{"compound": "CoNi2Si6", "space_group": "I4/mmm", "method": "GGA-PBE", "average volume per atom [Å3/atom]": 13.1}
{"compound": "YScInN3", "space_group": "Cmcm", "method": "PET-OMat-S+D3(BJ) (machine-learned potential)", "average volume per atom [Å3/atom]": 12.8}
{"compound": "Hf₃TeSSe₄", "space_group": "#8", "method": "PET-OMat-S (machine-learned potential)", "remark": "doubtful: it relaxed to a cell whose proportions differ from the given one's by over 8%", "average volume per atom [Å3/atom]": 30.0}
{"compound": "Pb3HgTaP4", "space_group": "P-43m", "system": "at 8 GPa", "method": "GGA-PBEsol", "average volume per atom [Å3/atom]": 25.0}
{"compound": "anatase-type SnO₂", "method": "MACE-MPA-0+D3(BJ) (machine-learned potential)", "average volume per atom [Å3/atom]": 13.8, "lab value": "SnO2 (P42/mnm): volume 11.92 Å³/atom (diffraction)"}
{"compound": "CaPb2Zr3O9", "space_group": "Amm2", "system": "-2% uniaxial strain along [010]", "method": "GGA-PBEsol", "average volume per atom [Å3/atom]": 14.2}
{"compound": "K₂Hg₃Ge₂Te₈", "space_group": "#5", "method": "PBE+D3(BJ)", "average volume per atom [Å3/atom]": 35.1}
{"compound": "InGaNAs", "space_group": "#156", "system": "under biaxial strain of +0.5% in the (11-20) plane", "method": "MACE-MPA-0 (machine-learned potential)", "average volume per atom [Å3/atom]": 19.6}
{"compound": "Cs2ZnBr4", "space_group": "Pnma", "system": "+1% uniaxial strain along [010]", "method": "r²SCAN", "average volume per atom [Å3/atom]": 38.8, "lab value": "unstrained Cs2ZnBr4 (Pnma): volume 38.24 Å³/atom (diffraction)"}
{"compound": "SnGe3O8", "space_group": "Cmmm", "method": "PET-MAD-S 1.6+D3(BJ) (machine-learned potential)", "average volume per atom [Å3/atom]": 9.9}
{"compound": "HfTiS₄", "space_group": "#11", "method": "PET-OMat-S (machine-learned potential)", "average volume per atom [Å3/atom]": 19.0}
{"compound": "CsLiSnN2", "space_group": "P-4m2", "system": "+1% biaxial strain in the (001) plane", "method": "PET-OMat-S (machine-learned potential)", "average volume per atom [Å3/atom]": 20.1}